Within AM05, Heusler Cu₂NiSn (remark: doubtful: it includes the strain energy of another functional's geometry) is found to have a formation enthalpy of 0.0 eV/atom. As measured, Cu2NiSn (alloy, Fm-3m) has a formation enthalpy of -56.39 kJ/mol, or -0.1461 eV/atom (298 K, tin solution drop calorimetry).
Within r2SCAN+SOC, rhombohedral HgGeSb₂ in R3m (uniaxial [0001] strain of +1.6%, laterally clamped) is found to have a mean density of states in a window of roughly ±0.2 eV centred on E_F of 0.281 states/eV per atom.
cubic TaWCo₄ in F-43m was studied in GGA-PBE, where its volumetric mass density equals 13.48 g/cm³, its average nearest-neighbor distance ⟨d_NN⟩ equals 2.488 angstrom, its lattice constant a equals 6.664 angstrom and its mean W-site bond distance (CN = 16) equals 2.793 angstrom.
Within PBE0@PBE, a 2D sheet of ordered Hf₀.₅Zr₀.₅S₂ (ε_biax = +3% in plane) is found to have a calculated lowest direct bandgap of 3.285 eV.
Within PET-MAD-S 1.6 (machine-learned potential), orthorhombic Ta₅TiC₆ in Cmmm (+1.5% strain applied along the [100] axis) is found to have a cell volume per atom of 11 A^3/atom.
cubic aluminum nitride in Fm-3m ((001) biaxial strain, ε = -3%) was studied in HSE06@PBE, where its calculated lowest direct bandgap equals 7.051 eV. As measured, AlN (F-43m) has a smallest direct gap of 5.93 eV (film, spectroscopic ellipsometry).
Within GLLB-SC, trigonal Cd₂ZnCl₆ in P-3m1 (remark: doubtful) is found to have a hole eff. mass (directional harmonic avg.) of 1.756 m0.
Within GGA-PBE, orthorhombic InSn in Cmme ((100) biaxial strain, ε = -4.5%) (remark: doubtful: the k-mesh, or the interpolation on it, may be too coarse) is found to have a mean density of states in a window of roughly ±0.2 eV centred on E_F of 0.556 states/eV per atom and an average v_F of 9.270 10⁵ m/s.
cubic Rb₂NaAlF₆ in Fm-3m (using the K₂NaAlF₆ cell parameters) was studied in PBE0@PBE, where its calculated electronic band gap equals 10.8 eV.
Within PBE+D3(BJ), trigonal ordered MoSSe₀.₇₅Te₀.₂₅ in P3m1 is found to have a lattice constant a of 3.236 angstrom, a c of 25.05 angstrom, a volumetric mass density of 6.408 g/cm³ and an average nearest-neighbor distance ⟨d_NN⟩ of 2.482 angstrom.
Within MACE-MPA-0 (machine-learned potential), In2SbAs in P-4m2 is found to have a cell volume per atom of 33 A^3/atom.
Within GW (G0W0 from PBE), YAl3N4 in Cmmm (+3% biaxial strain in the (001) plane) is found to have a calculated electronic band gap of 2.7 eV.
Within LDA, monoclinic TiFe₅Co₆ in P2/m is found to have a formation enthalpy of 0.0 eV/atom.
Within GGA-PBE, monoclinic Li2ZrO3 in C2/c (-1.5% biaxial strain in the (001) plane) is found to have a cell volume per atom of 10 A^3/atom.
tetragonal BaCuGaP₂ in I-4m2 (+1% strain applied along the [100] axis) was studied in GGA-PBEsol, where its ΔE vs. the undeformed cell equals 0.671 meV atom⁻¹.
orthorhombic ordered Sn₀.₅Si₀.₅O₂ in C222₁ was studied in GGA-PBE, where its lowest zone-center optical phonon frequency (negative if imaginary) equals 55.06 cm-1, its one-third of the trace of the high-frequency dielectric tensor equals 2.716 and its n_avg (long-wavelength limit, mean over directions) equals 1.648.
Within PET-MAD-S 1.6 (machine-learned potential), monoclinic ordered Sn₀.₃₁₂₅Si₀.₆₈₇₅ in Pm (remark: without LO-TO splitting) is found to have an ω_max(Γ) of 474 cm-1.
Within MACE-MPA-0 (machine-learned potential), HfZrSiO6 in P3m1 is found to have a cell volume per atom of 10 A^3/atom.
tetragonal Ni₆SbSe₂ in I4mm was studied in GGA-PBEsol, where its cell volume per atom equals 14 A^3/atom.
Within GGA-PBE, tetragonal TaWC₂ in P4/mmm ((001) biaxial strain, ε = +1.5%) is found to have a calculated electronic band gap of 0.0 eV.
Within GGA-PBE, orthorhombic BaFe₂P₂I₂ in Immm (magnetic moments reversed on every other (100) plane) (remark: doubtful: it includes the strain energy of another functional's geometry) is found to have an energy difference E − E(FM start) of -56.23 meV per Fe atom.
AgCuS in Cmcm (-1.2% biaxial strain in the (010) plane) was studied in GGA-PBE, where its distance from Ag to its farthest first-shell neighbor equals 2.440 angstrom and its strain along the (010) plane normal equals 0.995 %.
Within GGA-PBEsol, rhombohedral Ti₄CrFe₂Co in R3m (remark: doubtful: it includes the strain energy of another functional's geometry) is found to have a formation enthalpy of -0.3 eV/atom.
monoclinic Pt₂PdCoSi₄ in Pm was studied in PET-OMat-S (machine-learned potential), where its formation enthalpy equals -0.6 eV/atom.